[DFT (PBEsol)] Al2PAs (#160), (11-20)-oriented surface, 9.9 Å thick film: ionization potential (IP) = 5.49 eV
[PBE+D3(BJ)] Bi2Sb2Se3Te3 (P-1), neutral Bi-on-Sb antisite, 30-atom cell, from the pure elements: formation enthalpy = -0.25 eV
[DFT-LDA] Si5Ge2C (#111): density of states within about 0.4 eV of the Fermi energy = 0.102 states/eV per atom, modulus of rigidity (Hill average) = 72.91 GPa, Hill-averaged Young's modulus = 178.7 GPa, VRH Poisson's ratio = 0.225, theoretical Vickers hardness (Hv, empirical model) = 11.01 GPa, longitudinal sound velocity vl (polycrystalline) = 7.560 km/s
[MACE-MPA-0 (machine-learned potential)] Fe3Pt2Ni3 (P-4m2): K0 = 205 GPa
[DFT-LDA] InAgAu3 (#156), (11-20)-oriented surface, 4.6 Å thick film: workfunction = 5.03 eV
[PET-OMat-S+D3(BJ) (machine-learned potential)] SbSBr (#62), neutral vacant Br site (Va_Br), 24-atom supercell, referenced to the pure elements: formation enthalpy = 2.38 eV
[DFT (PBEsol)] AlGaPSb (#160), Te at the Sb position (Te_Sb) (next to 1 Al and 3 Ga), 1/8 substitution: density of states within about 0.4 eV of the Fermi energy = 0.127 states/eV per atom
[PBE+D3(BJ)] Ga3InSe2S2 (#156), neutral Ga-on-In antisite defect (Ga_In), 32-atom supercell, referenced to the pure elements: formation enthalpy = -0.30 eV
[DFT (PBEsol)] Cu4NiCo (#166), Ga at the Ni position (Ga_Ni), 1/4 substitution: a-axis length = 3.845 Å, unit-cell edge length c = 18.77 Å, average distance from the dopant site to its 8 nearest neighbors = 2.403 Å, relative change in volume per atom = 1.492 %
[DFT-LDA] YLaO3 (#156), neutral vacant La site (Va_La), 30-atom supercell, referenced to the pure elements: formation enthalpy = 13.20 eV
[DFT (r2SCAN)] ZrTiN2 (R-3m): density of states within about 0.4 eV of the Fermi energy = 0.367 states/eV per atom
[DFT (PBEsol)] Sn2CGe (P63mc), (10-10) surface, 10.1 Å film: density of states within about 0.2 eV of the Fermi energy = 0.505 states/eV per atom
[DFT (PBE)] MoP2 (#36), (010)-oriented surface, 11.2 Å thick film: density of states within about 0.2 eV of the Fermi energy = 0.247 states/eV per atom
[DFT (PBE)] GeSiO4 (#4): computed band gap Eg = 3.85 eV
[PBE+D2] As2O3 (#43), 2D form, N = 2 layers: cleavage energy Ecl = 0.21 J m⁻²
[DFT (r2SCAN)] Ru2N (#166), (11-20)-oriented surface, 4.1 Å thick film: density of states within about 0.2 eV of the Fermi energy = 0.997 states/eV per atom
[PBE+D4] GaS (#187): computed direct band gap = 1.537 eV [experimental value: GaS (P63/mmc): smallest direct gap 2.92 eV (modulated reflectance at room temperature)]
[DFT (PBEsol)] CdFeNa2As2 (#115): cell volume per atom = 20.6 A^3/atom
[PET-OMAD-S (machine-learned potential)] beta-Si3N4 (#176), (0001)-oriented surface, 5.8 Å thick film: surface energy per unit area = 2.75 J m⁻² [experimental value: Si3N4 (phase not stated): mean surface energy 1.8 J/m² (powder, clean, not oxidised)]
[MACE-MPA-0+D3(BJ) (machine-learned potential)] fergusonite YNbO4 (C2/c): E_f = -3.31 eV per atom
[DFT (r2SCAN)] PdRuGe2 (#31), (010)-oriented surface, 11.6 Å thick film: mean distance to the closest neighbouring atom = 2.486 Å, extent of the slab's atomic coordinates along the surface normal = 10.67 Å, shortest interatomic distance = 2.475 Å
[DFT (PBEsol)] vacancy-ordered double perovskite ZrCs2I6, (111)-oriented surface, 20.0 Å thick film: computed direct band gap = 1.778 eV
[hybrid DFT (HSE06)] Cd4CsP3 (#166), (11-20)-oriented surface, 10.9 Å thick film: computed direct band gap = 0.799 eV
[LAK] SbAs3 (R-3m) (remark: doubtful): density of states within about 0.4 eV of the Fermi energy = 0.126 states/eV per atom